Calculated properties

We ran HSE06+D3 on CO₂ (space group Pbcn, no. 60) and found that its lattice parameter c is 5.977 Å, its volumetric mass density is 1.563 g/cc and its mean distance to the closest neighbouring atom is 1.162 Å. When CO2 (dry ice, Pa-3) is measured, the density is 1560 kg/m³. We ran r2SCAN on Ag₃AsO₄ (space group R3c, no. 161) (-0.5% uniaxial strain parallel to [11-20]) and found that its lattice parameter c is 10.66 Å, its volumetric mass density is 6.625 g/cc, its mean distance to the closest neighbouring atom is 1.919 Å, its shortest As–neighbor distance in the first coordination shell is 1.697 Å, its first-shell As bond distance (max.) is 1.716 Å and its mean ε_trans is 0.214 %. In the lab, unstrained Ag3AsO4 (P-43n) shows a density of 6.66 g/cm³ (298 K). When VO (space group R-3m, no. 166) (initialized in the R-3m phase) is calculated with r2SCAN (remark: doubtful), the lattice parameter c is 8.629 Å. When Au₄Cu₃In (space group I4/mmm, no. 139) (+2.4% uniaxial strain parallel to [100]) is calculated with r2SCAN, the lattice parameter c is 14.04 Å, the volumetric mass density is 14.39 g/cc, the mean distance to the closest neighbouring atom is 2.704 Å, the shortest In–neighbor distance in the first coordination shell is 2.833 Å, the first-shell In bond distance (max.) is 2.998 Å and the mean ε_trans is -1.068 %. When O1-NiO2 (space group P-3m1) (+1.6% uniaxial strain along [1-100]) is calculated with HSE06+D3 (remark: doubtful: two programs disagree under rVV10), the lattice parameter c is 4.563 Å. We ran r2SCAN on chalcopyrite-type ZnSnSb₂ (-1.5% uniaxial strain parallel to [100]) and found that its lattice parameter c is 12.73 Å, its volumetric mass density is 5.655 g/cc, its mean distance to the closest neighbouring atom is 2.688 Å, its shortest Sn–neighbor distance in the first coordination shell is 2.830 Å, its first-shell Sn bond distance (max.) is 2.832 Å and its mean ε_trans is 0.506 %. As measured, unstrained ZnSnSb2 (I-42d) has a = 6.284, c = 12.556 Å (295 K, powder XRD). As measured, unstrained ZnSnSb2 (chalcopyrite, I-42d) has a density of 5.752 g/cm³ (X-ray). We ran r2SCAN on V₅S₄ (space group I4/m, no. 87) (biaxial ε∥ = +2.4%, (100) plane) and found that its lattice parameter c is 3.244 Å, its volumetric mass density is 4.898 g/cc, its mean distance to the closest neighbouring atom is 2.357 Å, its shortest V–neighbor distance in the first coordination shell is 2.324 Å, its first-shell V bond distance (max.) is 2.635 Å and its strain along the (100) plane normal is -2.104 %. Experiment gives unstrained V5S4 (I4/m) a = 8.988, c = 3.224 Å (diffraction). When Ta₄Pt₅Pd (space group P4/mmm, no. 123) (+1.5% uniaxial strain parallel to [100]) is calculated with r2SCAN, the lattice parameter c is 20.11 Å, the volumetric mass density is 18.66 g/cc, the mean distance to the closest neighbouring atom is 2.789 Å, the shortest Pd–neighbor distance in the first coordination shell is 2.802 Å, the first-shell Pd bond distance (max.) is 2.852 Å and the mean ε_trans is -0.415 %. We ran HSE06 on MgC2 (space group P42/mnm) (+1.5% biaxial strain in the (100) plane) and found that its lattice parameter c is 5.016 Å, its volumetric mass density is 2.080 g/cc, its mean distance to the closest neighbouring atom is 1.547 Å, its shortest C–neighbor distance in the first coordination shell is 1.244 Å, its first-shell C bond distance (max.) is 1.244 Å and its strain along the (100) plane normal is -1.643 %. In experiments on unstrained MgC2 (tetragonal, P42/mnm), a = 3.92, c = 5.02 Å and the density is 2.1 g/cm³. We ran HSE06 on Rb₂LiAuH₆ (space group I4/mmm, no. 139) (+1% uniaxial strain parallel to [100]) and found that its lattice parameter c is 9.995 Å, its volumetric mass density is 3.810 g/cc, its mean distance to the closest neighbouring atom is 1.940 Å, its shortest H–neighbor distance in the first coordination shell is 1.634 Å and its first-shell H bond distance (max.) is 1.774 Å. When ScAuAl (space group P-62c, no. 190) (biaxial ε∥ = +0.8%, (10-10) plane) is calculated with PBEsol (remark: doubtful: the k-mesh, or the interpolation on it, may be too coarse), the lattice parameter c is 7.496 Å, the shortest Sc–neighbor distance in the first coordination shell is 2.838 Å and the first-shell Sc bond distance (max.) is 3.194 Å. Experimentally, unstrained ScAuAl (P-62c) has a = 7.229, c = 7.242 Å (single crystal, 295 K, single-crystal X-ray diffraction). We ran HSE06 on CsHF₂ (space group P6₃/mmc, no. 194) (remark: doubtful: two programs disagree under PBEsol) and found that its lattice parameter c is 10.20 Å. When epsilon-Ni₃N (-3% uniaxial strain parallel to [11-20]) is calculated with r2SCAN, the lattice parameter c is 4.296 Å, the volumetric mass density is 8.251 g/cc, the mean distance to the closest neighbouring atom is 1.857 Å, the shortest Ni–neighbor distance in the first coordination shell is 1.852 Å, the first-shell Ni bond distance (max.) is 1.872 Å and the mean ε_trans is 1.140 %. Experiment gives Ni3N (hexagonal, P6322) a = 4.62, c = 4.3 Å (recovered from 20 GPa and 2000 K, electron diffraction). Experiment gives unstrained Ni3N (hexagonal, P6322) a density of 7.66 g/cm³. When MnPt₉Au₂ (space group P4/mmm, no. 123) (biaxial ε∥ = -1.5%, (100) plane) is calculated with PBEsol, the lattice parameter c is 11.66 Å, the volumetric mass density is 20.35 g/cc, the mean distance to the closest neighbouring atom is 2.719 Å, the shortest Mn–neighbor distance in the first coordination shell is 2.672 Å, the first-shell Mn bond distance (max.) is 2.778 Å and the strain along the (100) plane normal is 2.029 %. We ran r2SCAN on GaAl2N2As (space group P3m1) (+1.5% biaxial strain in the (10-10) plane) and found that its lattice parameter c is 17.20 Å, its volumetric mass density is 4.426 g/cc, its mean distance to the closest neighbouring atom is 2.018 Å, its shortest N–neighbor distance in the first coordination shell is 1.911 Å, its first-shell N bond distance (max.) is 2.016 Å and its strain along the (10-10) plane normal is -1.074 %. We ran PBEsol on MnCo₄Al₅ (space group P4/mmm, no. 123) (+0.75% uniaxial strain parallel to [100]) and found that its lattice parameter c is 14.41 Å, its volumetric mass density is 6.133 g/cc, its mean distance to the closest neighbouring atom is 2.455 Å, its shortest Al–neighbor distance in the first coordination shell is 2.445 Å, its first-shell Al bond distance (max.) is 3.139 Å and its mean ε_trans is -0.225 %.